Computed values

1. Sc3InGa2N6 (Cm, no. 8), neutral N vacancy (V(N)) (site 2 of 6), supercell size: 24 atoms, reference: pure elements: PBEsol E_f 2.01 eV
2. ZrTi2N2O (I4mm, no. 107), (110) surface, 4.4 Å thick layer: PBEsol mean nearest-neighbor separation 2.097 angstrom, slab thickness d between the centres of the outermost atoms 2.412 angstrom, minimum distance between any two atoms 2.028 angstrom
3. WC-type NbN, (11-20) surface, 8.9 Å thick layer: PBEsol work function φ 4.12 eV [measured: NbN (phase not stated): work function 3.92 eV]
4. Al (Fm-3m), (111) surface, 9.3 Å film: MACE-MPA-0 (machine-learned potential) specific surface energy 0.78 J/m² [measured: Al (Fm-3m): mean surface energy 1.14 J/m² (in ultra high vacuum or helium)]
5. FeNiB2 (Amm2, no. 38): RPBE DOS within ~0.2 eV of EF 0.375 states/eV per atom, average band velocity magnitude at EF 3.533 10⁵ m/s, near-EF spin polarization 12.00 %, largest atomic spin magnetic moment 1.143 μ_B
6. HfVO4 (P21/c, no. 14), (001) surface, 5.1 Å thick layer: r2SCAN electron affinity 4.09 eV
7. CdHg2Te3 (Imm2, no. 44), (010) surface, 6.9 Å thick layer: PBEsol specific surface energy 0.20 J/m²
8. ordered Hf0.5Zr0.5Si, thin film exposing the (010) face, thickness ≈ 11 Å, indices referred to the ordered cell: r2SCAN DOS within ~0.2 eV of EF 0.599 states/eV per atom
9. stishovite (SiO2), (110) surface, 5.9 Å thick layer: HSE06@PBE IP 9.46 eV [measured: SiO2 (amorphous): ionisation energy 9.4 eV]
10. Ni2MnFe (P4/mmm), (110) surface, 5.6 Å film: LDA DOS within ~0.2 eV of EF 0.954 states/eV per atom, near-EF spin polarization -45.95 %, largest atomic spin magnetic moment 4.005 μ_B
11. In3GaTe2Se2 (C2), (100) surface, 12.2 Å film: r2SCAN mean nearest-neighbor separation 2.672 angstrom, slab thickness d between the centres of the outermost atoms 11.55 angstrom, minimum distance between any two atoms 2.442 angstrom
12. NaBeSb (P63/mmc, no. 194), substitutional Al on the Be site (Al(Be)), -1.6% (0001) epitaxial strain, dopant fraction 1/8: PBEsol (remark: doubtful) total spin moment per cell 0.333 μ_B, largest atomic spin magnetic moment 0.023 μ_B
13. FeCo2Ni (Pmm2, no. 25): TPSS DOS within ~0.4 eV of EF 1.006 states/eV per atom, near-EF spin polarization -50.28 %, largest atomic spin magnetic moment 2.462 μ_B
14. Ti2WSi6 (C222, no. 21), substitutional Zr on the Ti site (Zr(Ti)), site fraction 1/8: PBEsol lattice parameter a 4.695 angstrom, unit-cell parameter b 8.133 angstrom, unit-cell parameter c 6.498 angstrom, avg. dopant–NN distance (10 neighbors) 2.703 angstrom, relative variation of the volume per atom 1.472 %
15. AlB2N3, two-dimensional structure: r2SCAN IP 5.65 eV
16. SnPtS4 (C2/m, no. 12), two-dimensional structure, number of layers: 1: r2SCAN+rVV10 IP 6.39 eV
17. ilmenite-type LiTaO3, (0001) surface, 19.3 Å thick layer: PBE IP 6.75 eV
18. LiAsSe2 (C2/m, no. 12): PBEsol (remark: without LO-TO splitting) highest Γ-point phonon frequency 263 cm-1
19. Fe2P-type Pd2Ge, (10-10) surface, 5.8 Å thick layer: LDA specific surface energy 1.74 J/m²
20. ordered AgIn0.5Ga0.5Te2 (I-4, no. 82), substitutional Sn on the Ga site (Sn(Ga)), site fraction 1/5: HSEsol largest atomic spin magnetic moment 0.088 μ_B
21. ordered Ga0.6Al0.4P0.6As0.4 (R3m, no. 160), (11-20) surface, 5.8 Å thick layer: LDA IP 5.53 eV
22. MnS (Fm-3m, no. 225): PET-OMat-S (machine-learned potential) cell volume per atom 15.4 Å3/atom [measured: MnS (F-43m): volume 21.95 Å³/atom (diffraction)]
23. In4GaSb5 (R3m), Te substituting for Sb (site 3 of 5), 20% Te: revPBE+D3(BJ) (remark: doubtful: the cell isn't fully relaxed) DOS within ~0.4 eV of EF 0.265 states/eV per atom
24. Zn2Al5 (C2/m): PBE lattice parameter a 9.446 angstrom, unit-cell parameter b 2.882 angstrom, unit-cell parameter c 8.374 angstrom
25. ordered GaTe0.5Se0.5, two-dimensional structure: LDA (remark: doubtful) IP 5.49 eV
26. Mg2TiGeO6 (R3, no. 146), substitutional Ga on the Ti site (Ga(Ti)), site fraction 1/4: PBE total spin moment per cell 0.998 μ_B, largest atomic spin magnetic moment 0.060 μ_B
27. ZrBrCl (P4/nmm, no. 129), (100) surface, 4.6 Å thick layer: PBE mean nearest-neighbor separation 2.523 angstrom, slab thickness d between the centres of the outermost atoms 3.824 angstrom, minimum distance between any two atoms 2.431 angstrom
28. Ga2AlPAs2 (Imm2), (010) surface, 17.8 Å film: PBEsol IP 5.15 eV
29. SrGeTeS6 (P312, no. 149), (11-20) surface, 9.5 Å thick layer: HSEsol (remark: doubtful: the cells may differ in a second way, such as a distortion that only some of them made, so their differences needn't come from the stated change) calculated energy band gap 0.00 eV
30. GaAlNAs (R3m, no. 160), substitutional Sn on the Al site (Sn(Al)), site fraction 1/7: PBEsol energy of substitution 0.66 eV
31. TiTaSi4 (Amm2, no. 38): PBEsol calculated energy band gap 0.00 eV
32. PbSnSSe (R3m, no. 160), (11-20) surface, 6.4 Å thick layer: optB88-vdW electron affinity 4.18 eV